DFT results

PET-MAD-S 1.6 (machine-learned potential) predicts that GaAl2NAs2 in P3m1 has an incompressibility of 90 GPa.
r2SCAN meta-GGA predicts that CuAu-ordered GaAlN2 has an E − E(R3m) of -4.19 meV/atom.
DFT (PBEsol) predicts that Sn2ZrTiO6 in Pmm2 (uniaxial ε_[010] = +3%, ε⊥ = 0) (remark: doubtful) has a reciprocal of the direction-averaged inverse hole effective mass of 0.501 mₑ.
GFN1-xTB (tight binding) predicts that NbWMo2S8 in P3m1 (+2.25% equibiaxial strain in (0001)) has an elastic strain energy of 10.22 meV/atom and a mean in-plane stress (negative in compression) of 3.982 GPa.
DFT (PBEsol) gives Ca2AlTaO6 in P4/mmm (remark: without LO-TO splitting) a maximum zone-center phonon frequency (no LO-TO splitting) of 820 1/cm.
DFT (PBEsol) gives GeSi4 in R3m (+1.5% uniaxial strain parallel to [11-20]) an elastic strain energy of 2.169 meV/atom and a uniaxial normal stress (compression negative) of 2.236 GPa.
GFN1-xTB (tight binding) predicts that In2GaP2As in I-4m2 has an elastic constant C44 of 26.47 GPa, an isotropic Poisson ratio (VRH) of 0.339, a Vickers hardness predicted by an empirical model of 3.595 GPa, an isotropic aggregate VP of 4.519 km s⁻¹, a transverse elastic wave velocity in the polycrystal of 2.228 km s⁻¹ and a Debye temperature from elastic constants of 254.1 K.
PBE+U gives Pt2MnO4 in Fd-3m a magnetic moment per atom of 0.53 μB/atom.
DFT (PBEsol) gives RuCo3Si4 in R3 (-2% equibiaxial strain in (0001)) a cell volume per atom of 11.0 Å³ per atom.
MS2 predicts that K4CdP2 in R-3m (+1.6% uniaxial strain parallel to [11-20]) (remark: doubtful) has a reciprocal of the direction-averaged inverse hole effective mass of 2.364 mₑ.
PW91 gives WMoO6 in Fm-3m (remark: without LO-TO splitting) a maximum zone-center phonon frequency (no LO-TO splitting) of 1022 1/cm.
DFT (PBE) gives GaYN2 in P3m1 a ρ_calc of 5.116 g/cm3, a ⟨dNN⟩ of 2.044 angstrom, a unit-cell edge length a of 3.561 angstrom, a c-axis length of 5.517 angstrom and a mean distance between the yttrium site and the 4 closest atoms of 2.216 angstrom.
PET-OMAD-S (machine-learned potential) predicts that SrZnSe2 in P3m1 (at p = 0.5 GPa) has a cell volume per atom of 29.8 Å³ per atom.
BLYP+D3(BJ) gives ferroelectric NaNO2 (-1.6% uniaxial strain parallel to [001]) a lowest zone-centre optic mode frequency (negative when imaginary) of 160.3 1/cm.
DFT (PBE) gives In in I4_1/amd a density of states within about 0.2 eV of the Fermi energy of 0.569 states/eV per atom and a mean Fermi velocity ⟨vF⟩ of 12.40 10⁵ m/s.
MEAM (force field) gives PdNi in R-3m (-0.75% biaxial strain in the (0001) plane) an elastic strain energy of 1.656 meV/atom and a mean in-plane stress (negative in compression) of -2.734 GPa.
r2SCAN meta-GGA gives NaNbN2 in R-3m (+3% equibiaxial strain in (0001)) a cell volume per atom of 12.5 Å³ per atom.
PBE+U predicts that Ag2NiMn3O8 in P6_3mc has a magnetic moment per atom of 0.79 μB/atom.
DFT (PBEsol) gives SrCaTi2O6 in P4mm ((001)-plane biaxial strain: +3.6%, cell clamped out of plane) an elastic strain energy of 36.00 meV/atom and a mean in-plane stress (negative in compression) of 12.59 GPa.
PBE+U gives V7NiO12F4 in Cm a maximum local spin moment of 1.860 Bohr magnetons.
DFT (PBEsol) predicts that CsMnI3 in P6_3/mmc (+1% equibiaxial strain in (0001)) has a magnetic moment per atom of 0.00 μB/atom.
Experimentally, InGaP2 (alloy, F-43m) has a highest zone-centre phonon of 372 cm⁻¹ (infrared transmission). PET-MAD-S 1.6 (machine-learned potential) gives CuAu-ordered InGaP2 in P-4m2 (remark: without LO-TO splitting) a maximum zone-center phonon frequency (no LO-TO splitting) of 342 1/cm.
DFT (PBEsol) predicts that RuTiO4 in Cmmm has a density of states within about 0.2 eV of the Fermi energy of 0.562 states/eV per atom, a spin polarization around the Fermi energy of -36.82 % and a maximum local spin moment of 0.806 Bohr magnetons.
PET-OMat-S (machine-learned potential) predicts that NaLiTa2O6 in Fm-3m (at p = 2.5 GPa) (remark: without LO-TO splitting) has a maximum zone-center phonon frequency (no LO-TO splitting) of 986 1/cm.